Calculations on In3GaS6 (R3) with MACE-MPA-0 (machine-learned potential) yield a C44 of 15.59 GPa, a VRH Poisson's ratio of 0.373, a v<sub>L</sub> (polycrystal) of 4.747 km/s, a polycrystalline transverse sound velocity of 2.134 km/s and a Debye temperature (elastic) of 257.1 K.

Calculations on YScTa<sub>2</sub>O<sub>8</sub> (No. 3) ((001)-plane biaxial strain: +0.5%) with GW (G0W0 from PBE) yield a theoretical band gap of 5.91 eV.

With SevenNet-0 (machine-learned potential), we obtain for Tl2CsScF6 (I4/m, No. 87) (at 8 GPa) a mean atomic volume of 17.9 Å^3/atom.

Experiment gives SiC (6H, P63mc) a hole mass of 1 m_e (p-type, Hall measurements). Calculations on 6H-SiC ((0001)-plane biaxial strain: -1.6%) with GFN1-xTB (tight binding) yield a directional harmonic mean hole mass ⟨1/m<sub>h</sub>*⟩⁻¹ of 1.025 m_0, an energy relative to the unstrained structure of 9.133 meV per atom and a direction-averaged in-plane stress σ<sub>ip</sub> (positive for tension) of -8.304 GPa.

Measurements on Si0.5Ge0.5 (alloy, amorphous) find an optical gap of 1.43 eV (film, hydrogenated a-Si,Ge:H, about 50 at.% Ge, magnetron sputtered, Tauc plot). With r2SCAN+rVV10, we obtain for ordered Si<sub>0.5</sub>Ge<sub>0.5</sub> (No. 51) a theoretical band gap of 0.55 eV.

With PBE, we obtain for HfZr<sub>2</sub>N<sub>3</sub> (No. 139) a DOS near E<sub>F</sub> (about ±0.2 eV) of 0.303 states/eV per atom.

When PtAs2 (Pa-3) is measured, the formation enthalpy is -176 kJ/mol (give or take 0.051, at 298 K, from decomposition pressures by torsion effusion). With r2SCAN+D3(BJ), we obtain for PtAs<sub>2</sub> (No. 164) an E<sub>form</sub> of -0.22 eV/atom.

Calculations on K<sub>4</sub>CdP<sub>2</sub> (No. 166) (ε_[11-20] = -0.8%, uniaxial) with HSE06@PBE yield a theoretical direct gap E<sub>g</sub>,dir of 1.550 eV.

With PBE, we obtain for Sr<sub>2</sub>TiN<sub>2</sub>Br<sub>2</sub> (No. 139) (ε_[001] = +1.6%, uniaxial) a theoretical band gap of 0.16 eV.

Calculations on AgCuAl<sub>6</sub> (No. 123) ((001)-plane biaxial strain: +0.8%) with PBE yield a DOS near E<sub>F</sub> (about ±0.2 eV) of 0.357 states/eV per atom.

With PBEsol, we obtain for SrCoCO<sub>2</sub> (No. 123) a mean atomic volume of 11.3 Å^3/atom.

Calculations on WMoS<sub>3</sub>Se (No. 156) with rev-vdW-DF2 yield a mean atomic volume of 18.6 Å^3/atom.

With revPBE+D3(BJ), we obtain for TlAsI<sub>4</sub> (No. 65) (remark: without LO-TO splitting) an ω<sub>max</sub>(Γ) of 179 cm^-1.

With PBEsol, we obtain for WTi<sub>3</sub>C<sub>4</sub> (No. 166) ((0001)-plane biaxial strain: -1%) a theoretical band gap of 0.00 eV.

Calculations on AlB<sub>5</sub>As<sub>6</sub> (No. 187) with LDA yield a CBM effective mass of 0.41 m_0.

With LDA, we obtain for Y<sub>2</sub>Se<sub>3</sub> (No. 166) a mean atomic volume of 26.5 Å^3/atom.